With TPSS, we obtain for La2ZnMo3O10 (I-4m2, #119) (fixed La2ZnTi3O10 cell) a computed band-gap energy of 0.0 eV. Calculations on NiAgSn8 (C222, #21) with SevenNet-l3i5 (machine-learned potential) yield a ΔH_f of -0.1 eV per atom. With r²SCAN, we obtain for NbMo3C2N2 (P3m1) (+3.6% biaxial strain in the (0001) plane, other dimensions held) an average nearest-neighbor distance of 2.215 angstrom, a shortest Mo nearest-neighbour distance of 2.183 angstrom and a longest Mo bond length in the first coordination shell of 2.308 angstrom. Calculations on GaAl2BN4 (Pmm2, #25) (at p = 8 GPa) with optB88-vdW yield a CBM effective mass of 0.33 m₀. With PBEsol, we obtain for Sn8STe7 (Pmmm, #47) a mean atomic volume of 30 Å³ per atom. Calculations on Cd3PAs (Cmme, #67) with RPBE yield an average DOS within approximately ±0.2 eV of the Fermi level of 0.243 states/eV per atom. Calculations on GaAlN2 (P3m1, #156) (-2.4% biaxial strain parallel to (0001)) with revPBE (remark: without LO-TO splitting) yield a highest Γ-point phonon frequency of 711 1/cm. With LDA, we obtain for CuAu-ordered Ga2SbAs (P-4m2) (+3.38% shear strain between [110] and [001]) (remark: without LO-TO splitting) a highest Γ-point phonon frequency of 249 1/cm. Calculations on In2CS (P3m1, #156) with HSE06 yield a computed minimum direct band gap of 0.473 eV. With rev-vdW-DF2, we obtain for WVSeTe3 (P3m1, #156) (fixed WMoSeTe3 cell) a net magnetization of 0.1 μB per atom. Calculations on ZnP3 (R-3m, #166) with PBEsol (remark: doubtful: it includes the strain energy of another functional's geometry) yield a ΔH_f of 0.0 eV per atom. Calculations on costibite CoSbS (Pmn2_1, #31) with PET-OMat-S (machine-learned potential) yield a mean atomic volume of 17 Å³ per atom. In the lab, it shows a volume of 17.15 Å³/atom (diffraction). Calculations on α-NaS (P-62m, #189) with LDA yield a mean atomic volume of 21 Å³ per atom. As measured, NaS (R-3m) has a volume of 26.23 Å³/atom (diffraction). Calculations on InBN2 (P-6m2, #187) with rev-vdW-DF2 yield a density ρ of 4.964 g cm⁻³, an average nearest-neighbor distance of 1.867 angstrom, an a-axis lattice constant of 3.080 angstrom, a length of lattice vector c of 18.77 angstrom and a mean distance between the indium site and the 3 closest atoms of 1.955 angstrom. Calculations on CdTiN2 (R-3m, #166) with GW (G0W0 from PBE) yield a computed minimum direct band gap of 2.063 eV. With PBE, we obtain for ScPb2NbO6 (Pmm2, #25) ([010], [001] shear strain component = +1.5%) an average nearest-neighbor distance of 2.043 angstrom, a shortest Nb nearest-neighbour distance of 1.809 angstrom and a longest Nb bond length in the first coordination shell of 2.039 angstrom. With PBE+D3(BJ), we obtain for Hf3VS8 (P2/m) an average DOS within approximately ±0.4 eV of the Fermi level of 0.291 states/eV per atom, a near-E_F spin polarization of 76.58 % and a highest spin moment of any atom of 1.056 μB. With optB88-vdW, we obtain for TaPt2S6 (C2/m, #12) a computed band-gap energy of 0.0 eV. With PBE+D3(BJ), we obtain for Cd4Be2S3Se3 (P3m1, #156) (remark: doubtful: it includes the strain energy of another functional's geometry) a ΔH_f of -0.6 eV per atom. With PBEsol, we obtain for Ta2Mo2TiC5 (I4/mmm, #139) a ΔH_f of -0.4 eV per atom. Calculations on SnGe4Si7 (Cm, #8) with PBEsol yield a computed band-gap energy of 0.0 eV. With PBE+D3(BJ), we obtain for HfTiBr5Cl3 (P1) (-3% biaxial strain in the (001) plane) a mean atomic volume of 28 Å³ per atom. Calculations on SrTiO3 (P4mm, #99) with HSE06 yield a computed band-gap energy of 3.3 eV. Experiment gives SrTiO3 (Pm-3m) a band gap of 3.22 eV (ellipsometry). With r²SCAN, we obtain for delafossite CuAlO2 (R-3m, #166) (-0.8% biaxial strain parallel to (0001)) an E_strained − E_unstrained of 1.906 meV atom⁻¹ and a mean biaxial stress (tension positive) of -3.168 GPa.